We ran DFT-r2SCAN on a neutral Zn vacancy (site 1 of 3) in HgZn5Te6 (R3) (24-atom cell) and found that its calculated largest energy gap near the Fermi level is 1.265 eV and its calculated highest occupied to lowest unoccupied eigenvalue gap is 0.000 eV.
When langasite Ba₃Fe₃Si₂TaO₁₄ is calculated with DFT-HSE06 (remark: not the ground state), the calculated largest energy gap near the Fermi level is 3.861 eV, the calculated highest occupied to lowest unoccupied eigenvalue gap is 3.861 eV and the largest local spin magnetic moment μ_spin is 4.001 μ_B.
We ran DSH on neutral interstitial H (Hᵢ) in fluorite-type barium fluoride (calculated in a cell of 24 atoms) and found that its calculated largest energy gap near the Fermi level is 8.850 eV, its calculated highest occupied to lowest unoccupied eigenvalue gap is 8.850 eV, its net spin magnetization integrated over the cell is 1 μ_B and its largest local spin magnetic moment μ_spin is 0.873 μ_B. As measured, undoped BaF2 (Fm-3m) has a band gap of 10.5 eV.
We ran DSH on SnZrBa₂O₆ (P4/mmm) and found that its calculated largest energy gap near the Fermi level is 6.373 eV and its calculated highest occupied to lowest unoccupied eigenvalue gap is 6.373 eV. When BaZr0.5Sn0.5O3 (alloy, Pm-3m) is measured, the band gap is 4.2 eV (UV-vis diffuse reflectance at room temperature).
When Rh substituting for Pt in Zr2SnPtS8 (P-3m1) (1 in 4) is calculated with DFT-HSE06, the calculated largest energy gap near the Fermi level is 0.843 eV and the calculated highest occupied to lowest unoccupied eigenvalue gap is 0.000 eV.
When a Cu atom occupying a Mg lattice site (Cu(Mg)) in Zn₂MgSe₃ (I4̄m2) (20% Cu doping) is calculated with DFT-PBEsol (remark: doubtful: the moment doesn't fit the electron count, so bands are partly filled on this k-mesh), the calculated largest energy gap near the Fermi level is 1.275 eV and the calculated highest occupied to lowest unoccupied eigenvalue gap is 0.000 eV.
We ran DFT-HSE06 on Zr3WN6 (Cmc21) and found that its calculated largest energy gap near the Fermi level is 2.501 eV and its calculated highest occupied to lowest unoccupied eigenvalue gap is 2.501 eV.
When a Nb atom occupying a Ta lattice site (Nb(Ta)) in TaCu₂TlS₄ (Pm) (site fraction 1/4) is calculated with LC-ωPBE, the calculated largest energy gap near the Fermi level is 7.421 eV and the calculated highest occupied to lowest unoccupied eigenvalue gap is 7.421 eV.
When a P atom occupying a Sn lattice site (P(Sn)) in strontium orthostannate (Cmce) (site fraction 1/4) is calculated with DFT-HSE06, the calculated largest energy gap near the Fermi level is 3.761 eV and the calculated highest occupied to lowest unoccupied eigenvalue gap is 0.000 eV. In experiments on undoped Sr2SnO4 (Cmce), the optical gap is 4.6 eV (roughly, at an unstated temperature, by optical absorption).
When Ba substituting for Sr in SrCa2WN4 (Pmn21) (1 in 4) is calculated with revM06, the calculated largest energy gap near the Fermi level is 5.064 eV and the calculated highest occupied to lowest unoccupied eigenvalue gap is 5.064 eV.
We ran DFT-HSE06 on an atomically thin sheet of Bi₂Sb₄SeTe₈ and found that its calculated largest energy gap near the Fermi level is 1.127 eV and its calculated highest occupied to lowest unoccupied eigenvalue gap is 1.127 eV.
We ran B3PW91 on CuLaBaS₂Se (Cmcm) and found that its calculated largest energy gap near the Fermi level is 2.747 eV and its calculated highest occupied to lowest unoccupied eigenvalue gap is 2.747 eV.